{"compound": "Rb2SrCd2S4", "space_group": "C2/m", "method": "PBEsol", "static permittivity": 10.6}
{"compound": "CoSi (cobalt monosilicide)", "space_group": "R-3m", "method": "vdW-DF-cx", "density of states within about 0.2 eV of the Fermi level [states/eV per atom]": 0.755, "mean Fermi velocity [10⁵ m/s]": 3.479}
{"compound": "ZrFe4Pd", "space_group": "F-43m", "method": "OFR2", "energy of formation [eV per atom]": -0.20}
{"compound": "PNO", "space_group": "P-4", "method": "r²SCAN", "remark": "without LO-TO splitting", "top optical phonon [cm⁻¹]": 1299}
{"compound": "HfZrTiSe6", "space_group": "P3m1", "system": "fixed HfZrTiS6 cell", "method": "r2SCAN+D3(BJ)", "lowest optical phonon at the zone centre (negative if imaginary) [cm⁻¹]": 32.85}
{"compound": "PbSi3", "space_group": "C2/m", "method": "PET-OMat-S (machine-learned potential)", "volume [Å³ per atom]": 24.8}
{"compound": "KTl3F4", "space_group": "Pm", "method": "PBEsol", "mean electron mass [electron masses]": 0.59}
{"compound": "ordered Cd0.5Zn0.5O", "space_group": "P63/mmc", "method": "MS2", "computed band gap [eV]": 0.59}
{"compound": "BN", "space_group": "F-43m", "system": "-0.5% biaxial strain in the (111) plane", "observed": "BN (hexagonal (layered), P63/mmc): smallest direct gap = 6.42 eV (film, 300 K, photocurrent excitation spectroscopy)", "method": "LDA", "computed smallest direct gap [eV]": 8.804}
{"compound": "LaYMn2Ru2P4", "space_group": "C222", "method": "HSE03", "computed band gap [eV]": 0.00}
{"compound": "SnO2 (tin dioxide)", "space_group": "I4/m", "observed": "SnO2 (P42/mnm): volume = 11.92 Å³/atom (diffraction)", "method": "PBEsol", "volume [Å³ per atom]": 15.2}
{"compound": "Cd2Hg4SeS5", "space_group": "Cm", "method": "r²SCAN", "density [g/cm³]": 6.642, "mean distance to the nearest neighbour [Å]": 2.560, "lattice constant a [Å]": 7.295, "lattice constant b [Å]": 12.63, "lattice constant c [Å]": 6.875, "β of the conventional cell [°]": 90.01}
{"compound": "Pb2CdI6", "space_group": "P-31m", "system": "-1.5% (0001) biaxial strain", "method": "r2SCAN+D3(BJ)", "energy relative to the unstrained cell [meV/atom]": 2.051, "mean in-plane stress, positive in tension [GPa]": -0.541}
{"compound": "TaPt2Ag", "space_group": "I4/mmm", "system": "fixed HfPt2Ag cell", "method": "r²SCAN", "lowest optical phonon at the zone centre (negative if imaginary) [cm⁻¹]": 94.87, "resistivity from phonons at 300 K (in the basal plane) [μΩ cm]": 45.96, "resistivity from phonons at 300 K (along c) [μΩ cm]": 46.96, "electron-phonon coupling constant λ": 0.244, "electrons' mean free path at 300 K [nm]": 11.12}
{"compound": "ZrAuCu4", "space_group": "F-43m", "system": "-1.6% biaxial strain in the (111) plane", "method": "PET-MAD-S 1.6 (machine-learned potential)", "volume [Å³ per atom]": 13.4}
{"compound": "CoPtCu2", "space_group": "C2/m", "method": "r²SCAN", "net moment [μB per atom]": 0.48}